First-principles data

| formula | symmetry | system | functional | remark | result | lab value |
|---|---|---|---|---|---|---|
| alpha-SnS | Pnma | - | rev-vdW-DF2 | - | volumetric mass density 5.09 g cm⁻³; decomposition energy ΔEd (compound minus competing phases) -123 meV atom⁻¹ | density 5.22 g/cm³ (orthorhombic, 298 K) |
| GdInO3 | Ibca | - | r2SCAN | - | volumetric mass density 7.35 g cm⁻³; decomposition energy ΔEd (compound minus competing phases) 61 meV atom⁻¹; crystal binding energy relative to isolated atoms 5.72 eV/atom | - |
| CoO₆Sr₂W | C2/m | - | r2SCAN+U | - | ΔEf -2.63 eV/atom | - |
| Zr2ON2 | C2/m | (401) surface | r2SCAN | - | specific surface energy 1.38 J/m^2 | - |
| Ca₂₃MgO₃₂Sn₄ | Cmmm | (001) surface | r2SCAN | - | specific surface energy 0.79 J/m^2 | - |
| arsenopyrite-type FeSSb | - | - | r2SCANh | - | total magnetic moment per atom 0.00 Bohr magnetons per atom | - |
| HfAu | P4/nmm | - | r2SCAN | - | incompressibility 153 GPa | - |
| RuTaO4 | I41md | - | r2SCAN | the magnetic order is undecided | largest atomic magnetic moment 0.59 μ_B; saturation magnetic polarisation Js 0.17 T; magnitude of the spin polarisation P at the Fermi energy 100 %; ferromagnetic stabilization energy relative to the lowest competing magnetic order 1 meV per magnetic atom | - |
| Au₂Mg₃Pd₃ | Pmmm | - | r2SCAN | - | volumetric mass density 10.11 g cm⁻³; decomposition energy ΔEd (compound minus competing phases) 11 meV atom⁻¹; crystal binding energy relative to isolated atoms 3.65 eV/atom; electronic density of states at the Fermi level N(EF) 0.22 per eV per atom | - |
| Ca4Al2Si2O11 | C2 | - | PBE0 | - | total magnetic moment per atom 0.00 Bohr magnetons per atom | - |
| Bi₃O₆Sc | R-3 | - | r2SCAN (on a learned potential's structures, which DFT didn't relax again where its forces were small, with any size correction from that potential's own relaxations) | - | Em (Cu_i, lowest-barrier path) 0.687 eV | - |
| Sc4SeS2 | R-3m | (10-14) surface | r2SCAN | - | electron work function 2.67 eV | - |
| Ga₃IrMg₂ | Cmcm | - | r2SCAN | - | total magnetic moment per atom 0.00 Bohr magnetons per atom | - |
| CaSb₂Te₄ | R-3m | - | r2SCAN+rVV10 | - | shallow-donor binding energy in the hydrogenic effective-mass approximation 1.4 meV; orbit radius of a donor electron in the hydrogenic model 114.4 Å; static dielectric constant for point-charge screening 46.2 | - |
| Tc3Pd | P63/mmc | - | r2SCAN | - | total magnetic moment per atom 0.00 Bohr magnetons per atom | - |
| PtC2O4N3H8Cl2 | P-1 | - | r2SCAN+rVV10 | - | G 9 GPa; modulus of elasticity 24 GPa | - |
| Li₃O₃Sc | R-3 | - | r2SCAN | - | total magnetic moment per atom 0.00 Bohr magnetons per atom | - |
| BC₄CuN₄ | P-43m | N self-interstitial | r2SCAN, against HSE06's band edges | - | acceptor CTL w.r.t. VBM 2.02 eV; ionization energy of the deepest defect level, measured from the nearer band edge 2.02 eV | - |
| spinel Na₂O₄W | - | - | r2SCAN+rVV10 | - | effective mass of electrons 8.39 m_e | - |
| AsGe₃Te₄ | Imm2 | - | r2SCAN+rVV10 | with most of the surface rearranged | elongation of the equilibrium morphology 1.32; particle flatness (Wulff model) 1.034; weighted surface energy of the Wulff shape 0.31 J/m^2; nanoparticle formation energy (size 5 nm) 0.095 eV/atom; sphericity of the Wulff shape 0.94 | - |
| orthorhombic perovskite HfO₃Sr | Pnma | - | HSE06 | - | HSE06 Fermi surface complexity factor for electrons 1.2; HSE06 electron effective mass along the lightest direction 0.55 m_e; effective mass m* of electrons along the axis of largest mass from the HSE06 hybrid functional 0.81 m_e; minimum same-k energy spacing from the lowest conduction band to the next near the conduction band minimum in HSE06 0.03 eV; assured Nv*K* for electrons (HSE06) 1.2; assured electron density-of-states effective mass (HSE06) 0.77 m_e | - |
| As₇Cu₂₀O₄₀S | P1 | - | r2SCAN+U | - | G 42 GPa; modulus of elasticity 108 GPa | - |
| CoFe₂Mn₆ | P2₁/m | - | r2SCAN | - | V/N 13.0 Å3/atom | - |
| GeInO₂ | R-3m | - | r2SCAN | - | calculated bandgap 0.00 eV | - |
| HgFe2O4 | Fd-3m | (311) surface | r2SCAN+U+rVV10 | perhaps lowered by a distortion | specific surface energy 1.25 J/m^2 | - |
| GaLaTe₂ | Cmcm | (111) surface | r2SCAN+rVV10 | - | specific surface energy 0.60 J/m^2 | - |
| Cu₈Ni | I4/mmm | (411) surface, NM calculation | r2SCAN | - | specific surface energy 1.83 J/m^2 | - |
| Ga₂O₄Zn | R-3 | - | r2SCAN | - | V/N 13.1 Å3/atom | - |
| CaTi2SnO6 | I4mm | - | r2SCAN | - | V/N 12.8 Å3/atom | - |
| Al₃ReTh₂ | P6₃/mmc | (11-20) surface | r2SCAN+rVV10 | - | specific surface energy 1.73 J/m^2 | - |
| GSO (Gd₂O₅Si) | - | - | an estimate of Ce³⁺'s light (PBEsol ΔSCF and a learned potential's force constants) | - | estimated Stokes shift of the Ce³⁺ emission 0.18 eV; predicted full width at half maximum of each of the two Ce³⁺ emission sub-bands at 300 K 174 meV | - |
| CrNdO₃ | Pnma | - | r2SCAN | - | V/N 11.5 Å3/atom | volume 11.33 Å³/atom (diffraction) |